First-principles data

According to SevenNet-l3i5+D3(BJ) (machine-learned potential), C₅H₃BrOS (P2₁/c) has a formation energy of -0.11 eV per atom.

According to r2SCAN, Cs₂LiFeCl₆ (Fm-3m) (remark: not the ground state) has a volume of 26.0 Å³ per atom.

According to r2SCAN+D3(BJ), AgBC4PN3 (R3m) (-2.4% uniaxial strain along [11-20]) (remark: doubtful) has a mean electron effective mass of 3.44 electron masses.

At the PBEsol level, FeCo4Pt6Ni (Pmm2) shows a volume of 13.0 Å³ per atom.

According to r2SCAN, WRuNi₂Ge₂ (P4mm) has a formation energy of 0.02 eV per atom.

At the PBEsol level, Zr₄C₂PSe (P-6m2) (at the lattice parameters of Ti₄C₂PSe) shows a bulk modulus of 395 GPa.

At the MS-B86bl level, CaZnPH (P6₃mc) shows a hole mass (harmonic mean over directions) of 0.443 m_e.

At the LAK level, Co₂AgSi₄ (R-3m) shows a density of states within about 0.2 eV of the Fermi level of 0.369 states/eV per atom.

At the r2SCAN level, W₅Ni (Cmmm) (remark: doubtful: it includes the strain energy of another functional's geometry) shows a formation energy of 0.17 eV per atom.

According to HSE06, Mn₂Ir₄TlAl (P4/mmm) (remark: not the ground state; doubtful: it includes the strain energy of another functional's geometry) has a formation energy of -0.31 eV per atom.

According to SCAN+rVV10, chalcopyrite AgGaS₂ ((110)-plane biaxial strain: +1.6%, cell clamped out of plane) has a theoretical band gap of 1.33 eV. In the lab, unstrained AgGaS2 (I-42d) shows a band gap of 2.73 eV.

According to PET-OMAD-S+D3(BJ) (machine-learned potential), C₃₂H₃₀O₈S₂ (P-1) has a lowest optical phonon at the zone centre (negative if imaginary) of 24.77 cm⁻¹.

At the SevenNet-l3i5+D3(BJ) (machine-learned potential) level, InSeO₃F (P-1) shows a volume of 14.5 Å³ per atom.

According to TPSS, BeCuGaSe₃ (Cc) has a mean electron effective mass of 0.14 electron masses.

According to optB88-vdW, C₆H₃I₂NO₃ (P-1) has a theoretical band gap of 1.72 eV.

At the r2SCAN level, Ta₅Cr₂ (R-3m) (biaxial ε∥ = -1.5%, (0001) plane) shows a volume of 15.9 Å³ per atom.

At the LDA level, CuAu-type CuInS₂ (biaxial ε∥ = -0.8%, (001) plane) shows an energy relative to the unstrained cell of 0.679 meV/atom and a mean in-plane stress, positive in tension of -0.686 GPa.

At the PET-MAD-S 1.6 (machine-learned potential) level, RuRh₂In₃ (I4/mmm) (I4/mmm site ordering, fraction of unlike pairs = 67%) shows a bulk modulus of 148 GPa.

At the PBEsol level, W₂Ru₃Ni (Cm) (biaxial ε∥ = -1.2%, (100) plane) shows a density of states within about 0.2 eV of the Fermi level of 1.021 states/eV per atom, an energy relative to the unstrained cell of 4.846 meV/atom and a mean in-plane stress, positive in tension of -4.758 GPa.

According to HSE06, L12 Ni₃Fe (Pm-3m) has a volume of 11.3 Å³ per atom. Measurements on it find a volume of 11.14 Å³/atom (diffraction).

At the PET-OMAD-S (machine-learned potential) level, Ti₃Cu₄SiGe (P-62c) shows a transverse speed of sound in a polycrystal of 3.244 km/s and an elastic Debye temperature of 452.0 K.

At the PET-OMat-S (machine-learned potential) level, TaNbRe₄Mo₂ (P-4m2) shows a formation energy of -0.05 eV per atom.

At the GFN1-xTB (tight binding) level, Ga₄P₂AsSb (P3m1) (biaxial ε∥ = -1.5%, (0001) plane) shows a volume of 23.8 Å³ per atom.

At the PBEsol level, Sr2CoZnO2Te2 (P3m1) shows a volume of 22.1 Å³ per atom.